1. Ag₂HgGeSe₃Te (Cm, no. 8): rev-vdW-DF2 (remark: doubtful: it includes the strain energy of another functional's geometry) E_form -0.11 eV/atom
2. CuCo2Sn2 (Pmma), +1.6% biaxial strain in the (100) plane, other dimensions held: PET-OMat-S (machine-learned potential) elastic strain energy 7.215 meV/atom, average of the two in-plane principal stresses (tension taken as positive) 4.446 GPa
3. NbGe₂ (Pnma, no. 62): PBEsol E_form -0.34 eV/atom; vs measured: NbGe2 (hexagonal, P6222): formation enthalpy -87.1 kJ/mol (298 K, derived from disproportionation temperature and thermodynamic data)
4. RaBi₂O₆ (P3̄1m, no. 162): PET-MAD-S 1.6 (machine-learned potential) (remark: without LO-TO splitting) top zone-centre optical mode 554 1/cm
5. Al₂Ru (P4/mmm, no. 123): WC (remark: doubtful: it includes the strain energy of another functional's geometry) E_form -0.48 eV/atom
6. monteponite (CdO): r2SCAN+D3(BJ) (remark: doubtful: two programs disagree under rev-vdW-DF2) polycrystalline Poisson's ratio ν (Hill average) 0.340
7. MgHg₂ZnTe₄ (Pmm2, no. 25): HSE06 (remark: doubtful: two programs disagree under PBEsol) average volume per atom 33.2 Å3/atom
8. NbNiPt (Pma2): r2SCAN average volume per atom 14.7 Å3/atom
9. YNiAl₄Sn₂ (R3̄m, no. 166): PET-OMat-S (machine-learned potential) Voigt–Reuss–Hill shear modulus 37.64 GPa, Young's modulus (Voigt–Reuss–Hill average) 96.15 GPa, elastic stiffness c11 126.4 GPa, elastic stiffness c12 46.36 GPa, elastic stiffness c13 47.00 GPa, elastic stiffness c33 114.8 GPa
10. Ca₂Au₂Ga₃Al (Cm, no. 8): optB88-vdW electronic DOS in a window of about ±0.2 eV centered on the Fermi energy 0.306 states/eV per atom
11. InAl4N2As3 (I-4m2): HSE06 E_form -0.49 eV/atom
12. Hf₃InO (Cmcm, no. 63), -3% biaxial strain parallel to (001): PBEsol average volume per atom 16.7 Å3/atom
13. Ag₃VS₃Te (R3m, no. 160): PBEsol elastic stiffness c13 21.50 GPa, elastic stiffness c33 30.45 GPa, elastic stiffness c44 15.21 GPa, polycrystalline Poisson's ratio ν (Hill average) 0.316, longitudinal sound speed in the polycrystalline material 3.007 km s⁻¹, vt (polycrystal) 1.560 km s⁻¹
14. In₅Ga₂ScN₈ (P3m1, no. 156): LDA (remark: doubtful: it includes the strain energy of another functional's geometry) E_form -0.69 eV/atom
15. Ga2Al2N3As (Cm): r2SCAN electronic DOS in a window of about ±0.2 eV centered on the Fermi energy 0.064 states/eV per atom
16. MgCd₂SSe₂ (P3m1, no. 156): r2SCAN E_form -0.94 eV/atom
17. ZnBi₂Te (R3m, no. 160), at the lattice parameters of ZnSb₂Te: PET-OMAD-S+D3(BJ) (machine-learned potential) Voigt–Reuss–Hill shear modulus 11.91 GPa, Young's modulus (Voigt–Reuss–Hill average) 33.44 GPa, elastic stiffness c11 70.66 GPa, elastic stiffness c12 47.60 GPa, elastic stiffness c13 47.29 GPa, elastic stiffness c33 107.0 GPa
18. SnTe2 (Pa-3): HLE17 calculated Eg (direct) 0.517 eV
19. Fe₁₂Ga₂SiGe (I4/mmm, no. 139), spin-unpolarized: r2SCAN (remark: doubtful: it includes the strain energy of another functional's geometry) energy relative to the ferromagnetically initialized state 748.5 meV per Fe atom
20. Hf₂Te (C2/m, no. 12), +3% biaxial strain parallel to (001): HSEsol electronic DOS in a window of about ±0.4 eV centered on the Fermi energy 0.492 states/eV per atom
21. Cu₃Al₅ (C2/m, no. 12): EAM (force field) average volume per atom 13.4 Å3/atom
22. SiO₂ (I4̄2d, no. 122), at 6 GPa: rSCAN calculated Eg (direct) 7.262 eV; vs measured: SiO2 (P42/mnm) at ambient pressure: optical gap 8.75 eV (single crystal, 290 K, optical absorption threshold)
23. Ti2RuCoSb2 (R3m): PBEsol electronic DOS in a window of about ±0.2 eV centered on the Fermi energy 0.896 states/eV per atom
24. MgPt₂Al (P4/mmm, no. 123): WC (remark: doubtful: it includes the strain energy of another functional's geometry) E_form -0.96 eV/atom